DFT results

BaIr₂BAs in I4mm, no. 107
functional: DFT-PBEsol
remark: without LO-TO splitting
maximum zone-center phonon frequency (no LO-TO splitting): 492 cm-1

CaO, under biaxial strain of +1% in the (110) plane
functional: DFT-PBEsol
remark: without LO-TO splitting
maximum zone-center phonon frequency (no LO-TO splitting): 273 cm-1
lab value: unstrained CaO (Fm-3m): highest zone-centre phonon = 295 cm⁻¹ (infrared dielectric response)

Ba₂ScAuO₄ in P4/mmm, no. 123
functional: DFT (LDA)
remark: without LO-TO splitting
maximum zone-center phonon frequency (no LO-TO splitting): 713 cm-1

SrPdAs in P6₃/mmc, no. 194
functional: DFT-r2SCAN
remark: without LO-TO splitting
maximum zone-center phonon frequency (no LO-TO splitting): 223 cm-1